Computed values

GeSSe, nanosheet, isotropic in-plane strain of +1%
functional: HSE06+D3(BJ)
calculated VBM–CBM gap: 0.81 eV

tetragonal Mn3PdN in P-4m2, No. 115
functional: GGA-PBEsol
density of states within about 0.4 eV of the Fermi energy: 0.723 states/eV per atom
maximum spin magnetic moment on a single atom: 3.156 Bohr magnetons

rhombohedral CoNiSi4 in R-3m, No. 166, under biaxial strain of -1% in the (10-10) plane
functional: GFN1-xTB (tight binding)
average volume per atom: 14.2 Å^3/atom

AuBiTe2 in P3m1
functional: PBE+D3(BJ)
density of states within about 0.2 eV of the Fermi energy: 0.292 states/eV per atom
average Fermi velocity: 3.350 10⁵ m/s

Fe2PtPd in P4/mmm, no spin
functional: PW91
remark: doubtful: it includes the strain energy of another functional's geometry
total energy with respect to the ferromagnetically initialised solution: 765.4 meV per Fe atom

monoclinic Hf2TiVO8 in Cm, No. 8
functional: PBE+U
remark: doubtful
direction-averaged hole mass mh (harmonic mean): 6.155 m_0

AlTaO4 in Cmc21, -3% uniaxial strain along [001]
functional: GGA-PBE
average volume per atom: 12.0 Å^3/atom
observed: unstrained AlTaO4 (C2/m): volume = 11.73 Å³/atom (diffraction)

monoclinic Sr2ZrRuO6 in C2/m, No. 12, +3% [100] uniaxial strain, lateral dimensions fixed
functional: GGA-PBEsol
total magnetic moment per atom: 0.20 μB per atom

tetragonal Sr3Zr2O7 in I4/mmm, No. 139
functional: LAK
direction-averaged hole mass mh (harmonic mean): 1.451 m_0

Heusler VFe2Al, +2% biaxial strain parallel to (110), zero out-of-plane strain
functional: GGA-PBE
lowest zone-centre optic mode frequency (negative when imaginary): 206.6 cm^-1

trigonal MoHfC2 in P-3m1, No. 164, in the unit cell of MoCrC2
functional: GGA-PBEsol
average nearest-neighbour interatomic distance: 2.085 Å
mean bond length between the Hf site and its 6 nearest neighbours: 2.173 Å

CdSrNF in R3m
functional: SevenNet-0 (machine-learned potential)
remark: doubtful: it relaxed to a cell whose proportions differ from the given one's by over 8%
average volume per atom: 19.4 Å^3/atom

trigonal ordered Sn0.25Ge0.25Si0.5O2 in P3m1, No. 156
functional: GGA-PBEsol
average volume per atom: 20.6 Å^3/atom

orthorhombic W3GeSi5 in Imm2, No. 44, under biaxial strain of -1.6% in the (001) plane
functional: GGA-PBE
average volume per atom: 13.6 Å^3/atom

tetragonal ordered Cd0.5Hg0.5Te in P-4m2, No. 115, +2% uniaxial strain parallel to [100]
functional: GGA-PBEsol
lowest zone-centre optic mode frequency (negative when imaginary): 23.98 cm^-1

LiLaTi2O6 in I-42m, at 3 GPa
functional: GGA-PBEsol
remark: doubtful
electron band mass: 0.71 m_0

hexagonal Co2Si in P63/mmc, No. 194, under an applied pressure of 10 GPa
functional: GGA-PBE
density of states within about 0.2 eV of the Fermi energy: 0.867 states/eV per atom

SnSiO4 in I41md
functional: HSE06@PBE
calculated VBM–CBM gap: 3.98 eV

cubic Nb4C3N in Pm-3m, No. 221
functional: GGA-PBE
remark: doubtful
density of states within about 0.2 eV of the Fermi energy: 0.381 states/eV per atom

IrO2 in P42/mnm, +0.75% biaxial strain in the (001) plane
functional: vdW-DF-C09
remark: without LO-TO splitting
highest Γ-point phonon frequency: 748 cm^-1
observed: unstrained IrO2 (rutile, P42/mnm): highest zone-centre phonon = 752 cm⁻¹ (Raman scattering)

orthorhombic TaWCN in Pmm2, No. 25
functional: MACE-MPA-0 (machine-learned potential)
remark: without LO-TO splitting
highest Γ-point phonon frequency: 538 cm^-1

monoclinic ordered W0.5Mo0.5O3 in P21, No. 4, +2.25% [100] uniaxial strain, lateral dimensions fixed
functional: HSE06@PBE
calculated minimum direct band gap: 3.021 eV

monoclinic ordered Ba0.5Ca0.5ZrO3 in Pm, No. 6
functional: RPBE
remark: doubtful: it includes the strain energy of another functional's geometry
enthalpy of formation: -3.15 eV/atom

WS2, nanosheet, isotropic in-plane strain of +1%
functional: SevenNet-0 (machine-learned potential)
lowest zone-centre optic mode frequency (negative when imaginary): 207.8 cm^-1

hexagonal TaMoSe4 in P-6m2, No. 187
functional: PBE+D3(BJ)
density of states within about 0.2 eV of the Fermi energy: 0.436 states/eV per atom
Voigt–Reuss–Hill shear modulus: 33.61 GPa
Hill-averaged Young's modulus: 83.37 GPa
C11: 169.3 GPa
C12: 48.26 GPa
C13: 11.32 GPa

rhombohedral ordered Ge0.7Si0.3 in R3m, No. 160
functional: LDA
average volume per atom: 21.1 Å^3/atom

cubic KTaO3 in Pm-3m, No. 221, under biaxial strain of -2% in the (001) plane
functional: r²SCAN
remark: without LO-TO splitting
highest Γ-point phonon frequency: 602 cm^-1
observed: unstrained KTaO3 (Pm-3m): highest zone-centre phonon = 546 cm⁻¹ (single crystal, 300 K, hyper-Raman scattering)

monoclinic MgZn5O6 in Cm, No. 8, +2.4% uniaxial strain parallel to [001]
functional: MACE-MPA-0 (machine-learned potential)
average volume per atom: 12.4 Å^3/atom

monoclinic Nb2WMo2 in C2/m, No. 12, +1.2% uniaxial strain parallel to [010]
functional: GGA-PBEsol
density of states within about 0.2 eV of the Fermi energy: 0.531 states/eV per atom
total energy per atom referenced to zero strain: 1.542 meV per atom
stress along the uniaxial loading direction (positive for tension): 2.852 GPa

In3Ga2P2As3 in R3m
functional: WC
calculated VBM–CBM gap: 0.00 eV

monoclinic FeZnAsCl in Cm, No. 8, under biaxial strain of -2.4% in the (001) plane
functional: PBE+D3(BJ)
total magnetic moment per atom: 0.00 μB per atom

wurtzite AlN in P63mc, -0.5% biaxial strain in the (0001) plane
functional: GGA-PBE
relative change in the (0001) interplanar spacing: 0.271 %